DFT results

Crystal & Symmetry & System & Theory & Remark & Computed band gap [eV] & observed \\
\hline
Ru$_3$Ir & Pmmn & - & DFT-PBEsol & - & 0.0 & - \\
AuCu$_2$SbS$_4$ & Fmm2 & - & DFT-PBEsol & - & 0.0 & - \\
Mg$_2$MnGaN$_4$ & Pmn2$_1$ & - & PBEsol+DMFT & - & 0.9 & - \\
BaSrGe$_3$(100) surface & Cmcm & 9.7 Å film & DFT-PBEsol & - & 0.0 & - \\
Sr4IrRuO8 & Cmmm & - & hybrid DFT (HSE06) & doubtful & 0.4 & - \\
LuAgTe$_2$ & P$\bar{3}$m1 & - & HSE12s & - & 1.4 & - \\
CrPt3 & P63/mmc & (0001) surface, 11.2 Å film & hybrid DFT (HSE06) & - & 0.0 & - \\
W$_5$Mo$_4$(100) surface & C2/m & 4.7 Å film & hybrid DFT (HSE06) & - & 0.0 & - \\
ordered Ga$_{0.7}$Al$_{0.3}$(110) surface & C2/m & 15.3 Å film & hybrid DFT (HSE06) & - & 0.0 & - \\
Sr$_4$NbSb$_3$O$_{14}$ & Cm & - & DFT-PBEsol & - & 0.8 & - \\
ordered Ga$_{0.4}$Al$_{0.6}$P & Cm & - & DFT-PBEsol & - & 1.5 & - \\
ZnCdGe2N4 & Pc & - & DFT-PBEsol & - & 1.4 & - \\
Pt4NiAu & P4/mmm & (101) surface, 10.7 Å film & HSEsol & - & 0.0 & - \\
CrAu$_8$ & I4/mmm & - & hybrid DFT (HSE06) & - & 0.0 & - \\
ordered Mg$_{0.4}$Zn$_{0.6}$S$_{0.8}$Te$_{0.2}$ & R3m & - & HSE12+SOC & - & 1.1 & - \\
RuNi$_4$Ga$_5$ & P4/mmm & - & hybrid DFT (HSE06) & - & 0.0 & - \\
CaGe3 & I4/mmm & (101) surface, 12.6 Å film & DFT-PBEsol & - & 0.0 & bulk CaGe3 (I4/mmm): band gap 0 eV (a metal, no gap) \\
MnNiCu2 & I4/mmm & - & hybrid DFT (HSE06) & - & 0.0 & - \\
NbRhPt$_3$ & Cmcm & - & r2SCAN+SOC & - & 0.0 & - \\
In2Te & - & (100) film, about 9 Å thick, with Au for the outermost In & DFT (r2SCAN) & - & 0.0 & - \\
Zr3RhPd2Al3 & P-62m & (10-10) surface, 6.2 Å film & r2SCAN+rVV10 & - & 0.0 & - \\
Hf$_2$TaSi$_2$(100) surface & P4/mbm & 13.6 Å film & hybrid DFT (HSE06) & - & 0.0 & - \\
Ca$_2$AlGeAs(010) surface & P2$_1$/m & 4.2 Å film & EV93 & - & 0.4 & - \\
LaZnSi(110) surface & I4$_1$md & 4.5 Å film & hybrid DFT (HSE06) & - & 0.0 & - \\